Simulation summary

[DFT (r2SCAN)] TiTaSi₂ (Pmmm), on the lattice of ZrTiSi2: density of states within about 0.2 eV of the Fermi level = 0.612 states/eV per atom, mean Fermi velocity = 4.798 10⁵ m/s
[LAK] Sb₂Se₂Te, 2D sheet (remark: doubtful): electron affinity = 4.78 eV
[DFT (PBEsol)] CdPb₅Se₆ (C2/m): density = 8.190 g/cm³, mean distance to the nearest neighbour = 2.930 Å, lattice constant a = 7.388 Å, lattice constant b = 12.76 Å, lattice constant c = 7.404 Å, β of the conventional cell = 109.6 °
[WC] NbSnTe4, sheet (remark: doubtful): work function = 5.01 eV
[RPBE] HfZrSr₂O₆ (I4/m): calculated band gap = 3.92 eV
[DFT (PBEsol)] Mn2TeSe (P-6m2), at 3 GPa: density of states within about 0.4 eV of the Fermi level = 0.834 states/eV per atom, spin polarisation near the Fermi level = -56.37 %, largest spin moment on one atom = 4.078 μB
[rev-vdW-DF2] Ge3C (R3m): elastic constant C33 = 193.0 GPa, elastic constant C44 = 51.49 GPa, Poisson's ratio (Hill average) = 0.241, Vickers hardness (empirical estimate) = 7.564 GPa, longitudinal speed of sound in a polycrystal = 5.277 km/s, transverse speed of sound in a polycrystal = 3.083 km/s
[PET-OMAD-S (machine-learned potential)] Sc₂LiNaSe₄ (P4/mmm): formation energy = -1.46 eV/atom
[DFT (PBEsol)] SnCoCuPd (P3m1): mean Fermi velocity = 1.636 10⁵ m/s, Drude plasma energy (mean over directions) = 1.757 eV, Drude plasma energy (in the basal plane) = 1.672 eV, Drude plasma energy (along c) = 1.916 eV, resistivity times mean free path, ρλ (mean over directions) = 37.54 10⁻¹⁶ Ω m², resistivity times mean free path, ρλ (in the basal plane) = 40.69 10⁻¹⁶ Ω m²
[DFT (PBE)] HfTeO₂, 2D sheet: density of states within about 0.2 eV of the Fermi level = 0.218 states/eV per atom
[PBE+D3(BJ)] HfW₂TaS₈ (P6̄m2): density of states within about 0.4 eV of the Fermi level = 0.270 states/eV per atom
[rev-vdW-DF2] MoWTe₄ (P3̄m1), +2% biaxial strain in the (0001) plane: lattice constant a = 3.605 Å, lattice constant c = 27.89 Å, density = 8.358 g/cm³, mean distance to the nearest neighbour = 2.747 Å, shortest distance from W to its first shell of neighbours = 2.749 Å, longest distance from W to its first shell of neighbours = 2.749 Å
[DFT (PBEsol)] Pb3S2Se (I4/mmm), +1% biaxial strain in the (001) plane, other dimensions held (remark: without LO-TO splitting): highest zone-center phonon = 188 cm-1
[PBE+D3(BJ)] B4NPAs2 (Pmm2), at 3 GPa: lattice constant b = 6.328 Å, density = 3.690 g/cm³, mean distance to the nearest neighbour = 1.719 Å, change in volume = -9.180 %
[DFT-LDA] γ′-Co₄N, +1.6% uniaxial strain along [111]: density of states within about 0.2 eV of the Fermi level = 1.396 states/eV per atom, spin polarisation near the Fermi level = -72.71 %, largest spin moment on one atom = 1.849 μB [lab value: Co4N (Pm-3m): ordered moment = 1.75 μB (film, for Co, 17 K, polarised neutron reflectivity at 0.5 T)]
[PET-MAD-S 1.6 (machine-learned potential)] scheelite-type MoSrO₄ (I4₁/a): volume = 14.6 Å³/atom [lab value: volume = 14.59 Å³/atom (diffraction)]
[r2SCAN+rVV10] MoIrCoNi (Pmmm), +4.5% shear strain between [100] and [001]: density of states within about 0.2 eV of the Fermi level = 1.005 states/eV per atom, mean Fermi velocity = 2.606 10⁵ m/s
[DFT-LDA] ScBiSe2Te (R3m): hole mass (harmonic mean over directions) = 0.350 m_e, shear modulus (Hill average) = 26.56 GPa, Young's modulus (Hill average) = 66.64 GPa, elastic constant C11 = 90.71 GPa, elastic constant C12 = 27.15 GPa
[DFT (PBEsol)] ZrS₂, 2D sheet, on the lattice of PtS2: ionization potential = 6.14 eV
[PET-OMat-S (machine-learned potential)] cubic perovskite HgCsF₃, +1.2% biaxial strain in the (001) plane: volume = 20.7 Å³/atom [lab value: unstrained HgCsF3 (Pm-3m): volume = 19.09 Å³/atom (diffraction)]
[PET-OMAD-S (machine-learned potential)] Cu₃InO₂ (R3̄m), +1.6% biaxial strain in the (0001) plane: volume = 15.5 Å³/atom
[DFT (PBEsol)] NbTaTi₂O₈ (Pm), +0.8% biaxial strain in the (100) plane: volume = 11.1 Å³/atom
[DFT (PBEsol)] InScYN₃ (P3m1): electron effective mass = 0.46 m_e
[DFT (r2SCAN)] Zn2GeSiN4 (P21) (remark: doubtful): hole mass (harmonic mean over directions) = 0.847 m_e
[PBEsol0] FeSi-type RuSi (P2₁3), at 3 GPa (remark: doubtful: the step to a band edge, which was taken from another method's bands, may not hold here): calculated smallest direct gap = 1.471 eV [lab value: RuSi (P213) at ambient pressure: band gap = 0.26 eV (electrical transport)]
[DFT (PBEsol)] monoclinic SnCu₂S₃, +1% biaxial strain in the (001) plane: lattice constant a = 6.671 Å, lattice constant b = 11.55 Å, lattice constant c = 6.593 Å, density = 4.760 g/cm³, mean distance to the nearest neighbour = 2.309 Å, shortest distance from Cu to its first shell of neighbours = 2.280 Å [lab value: SnCu2S3 (Cc): a = 6.66, b = 11.54, c = 6.66 Å (powder, XRD, on the paper's own axes); unstrained SnCu2S3 (monoclinic, Cc): density = 4.708 g/cm³ (X-ray density)]
[PBE+D3(BJ)] ZrMo3S8 (Pmm2), +2.4% biaxial strain in the (010) plane, other dimensions held: calculated band gap = 0.00 eV
[DFT-LDA] Mg6Zn2Te7Se (Imm2), -0.75% biaxial strain in the (001) plane: calculated band gap = 0.38 eV
[LAK] NaHSO₄ (P2₁/c) (remark: doubtful: it includes the strain energy of another functional's geometry): formation energy = -1.69 eV/atom [lab value: NaHSO4 (P-1): formation enthalpy = -1125.5 kJ/mol (298 K)]
[DFT (PBEsol)] MoTiC (P3m1), +0.5% uniaxial strain along [0001]: density of states within about 0.2 eV of the Fermi level = 0.625 states/eV per atom, mean Fermi velocity = 2.037 10⁵ m/s, energy relative to the unstrained cell = 0.269 meV/atom, uniaxial stress, positive in tension = 1.827 GPa
[SevenNet-0 (machine-learned potential)] Be₃HgS₄ (Cm): bulk modulus = 67 GPa
[vdW-DF-cx] ZnPd (R3̄m): volume = 14.1 Å³/atom [lab value: ZnPd (P4/mmm): volume = 14.06 Å³/atom (diffraction)]